Compound; Symmetry; Case; Theory; Remark; Result; observed
SrMg2AsP; P-3m1; 2 + 2 superlattice; DFT-PBEsol; -; "hole mass (harmonic mean over directions) 0.311 m_e; shear modulus (Hill average) 39.96 GPa; Young's modulus (Hill average) 96.25 GPa; elastic constant C11 108.0 GPa; elastic constant C12 33.03 GPa; elastic constant C13 28.13 GPa"; -
ScSeF; Cmcm; -; DFT-r2SCAN; -; bulk modulus 69 GPa; -
SnZr₄PN₂; P6̄m2; -; MACE-MPA-0 (machine-learned potential); -; energy of formation -1.3 eV per atom; -
ZnRbP; P6̄m2; constrained to the KZnP lattice; DSH; -; calculated band gap 1.9 eV; -
PdRhO₂; R3̄m; -; DFT-r2SCAN; -; "lattice constant a 3.036 Å; lattice constant c 18.09 Å; density 8.325 g/cm³; mean distance to the nearest neighbour 2.005 Å"; a = 3.021, c = 18.083 Å (powder X-ray diffraction)
Mn₂SrSb₂; P3̄m1; -1% equibiaxial strain in (0001); DFT-PBEsol; not the ground state; lowest optical phonon at the zone centre (negative if imaginary) 39.66 cm⁻¹; -
PtTe; R3̄m; uniaxial ε_[11̄00] = +2.4%, ε_⊥ = 0; r²SCAN+D3(BJ); -; "density of states within about 0.2 eV of the Fermi level 0.445 states/eV per atom; mean Fermi velocity 8.117 10⁵ m/s; energy relative to the unstrained cell 5.696 meV/atom; uniaxial stress, positive in tension 3.245 GPa"; -
CsSnGaF6; P1; -; CAM-B3LYP; doubtful: this method may have relaxed the cell to another structure than the given one; lowest optical phonon at the zone centre (negative if imaginary) 20.90 cm⁻¹; -
AlBP₂; P3m1; uniaxial [112̄0] strain of +1%; DFT-HSE06; -; calculated band gap 1.1 eV; -
Al₄Fe₅Si; P4/mmm; +3% equibiaxial strain in (110); DFT-PBEsol; without LO-TO splitting; top optical phonon 366 cm⁻¹; -
PdCs₂H₂; I4/mmm; -; TM; -; calculated smallest direct gap 1.287 eV; -
Sn₈Ca₃Ba; R32; -; r²SCAN+rVV10+SOC; -; energy of formation -0.4 eV per atom; -